Computed values

With PET-OMAD-S (machine-learned potential), we obtain for a neutral Te vacancy in a sheet of Pt2Se3Te (24-atom cell, from the pure elements) a ΔE_f of 1.91 eV.
With MACE-MPA-0 (machine-learned potential), we obtain for a substitutional Sr impurity at the Ca site (Sr(Ca)) in hexagonal CaPd5 (P6/mmm) (under +1.6% of biaxial strain in the (0001) plane, 1 in 6) a substitutional energy of -0.03 eV.
Calculations on a sheet of Ga2SeS (P-3m1) (1 layer) with HSE06@PBE (remark: doubtful) yield a CBM depth below vacuum of 3.55 eV.
Calculations on Cd substituting for Al (site 1 of 4) in CuAl7 (C2/m) (1 in 21) with PBEsol yield a density of states N(E) averaged over approximately E_F ± 0.4 eV of 0.382 states/eV per atom.
With PBEsol, we obtain for monoclinic InPb(010) (C2/m) (13.7 Å film) an E_surf of 0.46 J/m2.
As measured, InAs (wurtzite, P63mc) has a band gap of 0.44 eV (nanostructure, 300 K, polarized photocurrent spectroscopy). With PBE, we obtain for WZ indium arsenide (remark: doubtful: so small a gap may close between the k-points) a calculated VBM–CBM gap of 0.04 eV.
Measurements on bulk ZnS (4H, P63mc) find a band gap of 3.85 eV. With HSE06@PBE, we obtain for 4H-zinc sulphide(11-20) (9.5 Å film) a calculated VBM–CBM gap of 3.78 eV.
With PET-OMat-S (machine-learned potential), we obtain for orthorhombic Ni2GeSi(010) (Pmn21) (5.2 Å film) an E_surf of 1.50 J/m2.
Calculations on a neutral Ta-site vacancy (V(Ta)) in hexagonal TaTiB4 (P6/mmm) (24-atom cell) with PBEsol yield a density of states N(E) averaged over approximately E_F ± 0.4 eV of 0.162 states/eV per atom.
With PBE, we obtain for the (11-20) surface of GeSiCSn (P3m1) (3.7 Å film) a mean nearest-neighbor separation of 2.006 Å, a film thickness measured between the outermost atomic centers of 2.936 Å and a shortest interatomic distance of 1.776 Å.
Measurements on ScOs2 (P63/mmc) find a = 5.179, c = 8.484 Å (hexagonal Laves C14, MgZn2-type, 300 K, powder XRD). With r²SCAN, we obtain for ScOs2 (P63/mmc) a unit cell dimension a of 5.163 Å, a c-axis length of 8.583 Å, a crystal density of 14.26 g/cm^3, a mean nearest-neighbor separation of 2.692 Å and a shortest interatomic distance of 2.487 Å.
Experiment gives SrTiO3 (I4/mcm) a volume of 11.84 Å³/atom (diffraction). Calculations on tetragonal STO with MACE-MPA-0 (machine-learned potential) yield a mean atomic volume of 12.2 A^3/atom.
Calculations on tetragonal TiMoC(100) (I-4m2) (6.4 Å film) with PBE yield a mean nearest-neighbor separation of 2.037 Å, a film thickness measured between the outermost atomic centers of 4.552 Å and a shortest interatomic distance of 1.966 Å.
With r²SCAN, we obtain for the (10-10) surface of Nb2AlC MAX phase (P63/mmc) (8.1 Å film) a density of states N(E) averaged over approximately E_F ± 0.2 eV of 0.607 states/eV per atom.
Calculations on a substitutional As impurity at the Te site (As(Te)) in a sheet of gallium telluride (GaTe) (1 in 18) with HSE06 (remark: doubtful) yield a net μ_spin per cell of 1 μ_B.
As measured, BaSeO3 (P21/m) has a formation enthalpy of -1041 kJ/mol. With r²SCAN, we obtain for BaSeO3 (P21/m) (remark: doubtful: it includes the strain energy of another functional's geometry) a ΔH_f of -2.10 eV per atom.